Computed values

Compound  Space group  Case  experiment  Functional  Remark  Result
GaHf3Mn2N  Fd-3m, no. 227  -  -  GGA-PBEsol  the magnetic order is undecided  largest atomic moment 1.49 μB; magnetisation 0.29 T; size of the spin polarisation at Fermi level 28 %; lead of parallel spins over the best other order 4 meV per magnetic atom
half-Heusler BiHfIr  -  -  -  r²SCAN  -  energy of formation -0.71 eV/atom
HfO7Ta2  P212121, no. 19  -  -  r²SCAN+rVV10  -  energy of formation -3.35 eV/atom
B4Ru  P42/nmc, no. 137  -  -  HSE  -  calculated band gap 2.37 eV
ordered In0.5Al0.5Te  I4/mcm, no. 140  -  -  r²SCAN+rVV10  -  density 5.44 g/cm³; energy above competing phases -10 meV/atom; cohesive energy 3.30 eV/atom
YMn2CmO3Te2  C222, no. 21  -  -  r²SCANh  -  energy of formation -2.34 eV/atom
Ge2S14Y6Zn  P3, no. 143  (20-21) face  -  r²SCAN  -  surface energy 0.65 J/m2
Sc2O3  R-3c  -  Sc2O3 (Ia-3): volume 11.96 Å³/atom (diffraction)  r²SCAN+rVV10  -  volume 11.6 Å³/atom
Nb2Se5Ta  Cm, no. 8  -  -  r²SCAN+rVV10  -  density 7.72 g/cm³; energy above competing phases 6 meV/atom; cohesive energy 5.43 eV/atom; states at Fermi level 0.05 per eV per atom
Sr3La3CoPd5As6  P31m  -  -  r²SCAN  -  bulk modulus 80 GPa
Au3Ni2Y  P6/mmm, no. 191  -  -  r²SCAN  -  density 12.64 g/cm³; energy above competing phases 208 meV/atom; cohesive energy 4.25 eV/atom; states at Fermi level 0.35 per eV per atom
Cd3ZnO4  R-3m  -  Cd3ZnO4 (alloy, Fm-3m): optical gap 2.8 eV  HSE  -  calculated least direct gap 1.22 eV
AsP3Th5  Cm, no. 8  -  -  HSE  -  calculated band gap 0.00 eV
Ti4MnIn3  P4/mmm  -  -  r²SCAN  -  density 6.61 g/cm³; energy above competing phases 32 meV/atom; cohesive energy 3.88 eV/atom; states at Fermi level 0.53 per eV per atom
GeV  P213, no. 198  -  -  r²SCAN  -  density 7.23 g/cm³; energy above competing phases 75 meV/atom; cohesive energy 4.54 eV/atom; states at Fermi level 0.46 per eV per atom
Ni2ZrRuCl12  Pc  -  -  r²SCAN+U+rVV10  the magnetic order is undecided  largest atomic moment 1.67 μB; magnetisation 0.06 T; size of the spin polarisation at Fermi level 100 %; lead of parallel spins over the best other order -1 meV per magnetic atom
Be8MgP6  P21/m, no. 11  -  -  r²SCAN  -  energy of formation -0.40 eV/atom
AgGaNb2S5  P3m1, no. 156  -  -  r²SCAN+rVV10  -  volume 19.6 Å³/atom
AsC3Sc5  Cmcm, no. 63  -  -  r²SCAN  the magnetic order is undecided  largest atomic moment 0.16 μB; magnetisation 0.00 T; size of the spin polarisation at Fermi level 0.00 %; lead of parallel spins over the best other order -1 meV per magnetic atom
Mn3Mo2W2  P6/mmm, no. 191  -  -  GGA-PBEsol  -  energy of formation 0.01 eV/atom
ordered LiGa0.75Al0.25Ge  I-42m, no. 121  -  -  r²SCAN  -  shear modulus 53 GPa; Young's modulus 123 GPa
CBi  P21  -  -  r²SCAN+rVV10  -  density 8.48 g/cm³; energy above competing phases 28 meV/atom; cohesive energy 5.10 eV/atom; states at Fermi level 0.10 per eV per atom
rutile GeO2  -  (310) face  -  r²SCAN  -  surface energy 1.41 J/m2
Au3MoP2  P21/m, no. 11  no spin  -  r²SCAN+rVV10  -  volume 17.2 Å³/atom